We ran optB86b-vdW on Se in Pbam and found that its calculated band gap is 0.00 eV. In the lab, Se (P3121) shows a band gap of 1.81 eV.
When a sheet of PbO (+3% uniaxial strain in its plane, at right angles to a shortest lattice vector) is calculated with PBE, the EA is 2.04 eV.
When AuAg9In2 in Cmmm is calculated with PBEsol, the D(E) averaged from about 0.4 eV below to about 0.4 eV above E_F is 0.295 states/eV per atom.
When Sn2GeSi in R3m (uniaxial strain ∥ [0001]: -3%) is calculated with PBE (remark: doubtful), the Fermi-surface average of v_F is 4.313 10⁵ m/s.
We ran r2SCAN on Ge2SbAlTe5 in P3m1 (remark: doubtful: the gap is so narrow that the bands may be crossed or inverted) and found that its calculated direct band gap is 0.481 eV.
We ran PET-MAD-S 1.6 (machine-learned potential) on TiAs in P63/mmc (uniaxial strain ∥ [1-100]: -1%) and found that its V/N is 17.2 Å^3/atom.
We ran rigid-ion Morse (force field) on Ruddlesden-Popper Sr2TiO4 (-2% (110) biaxial strain) and found that its V/N is 13.5 Å^3/atom. In the lab, unstrained Sr2TiO4 (I4/mmm) shows a volume of 13.58 Å³/atom (diffraction).
We ran PBEsol on SnS in P-6m2 and found that its D(E) averaged from about 0.2 eV below to about 0.2 eV above E_F is 0.258 states/eV per atom and its Fermi-surface average of v_F is 7.168 10⁵ m/s.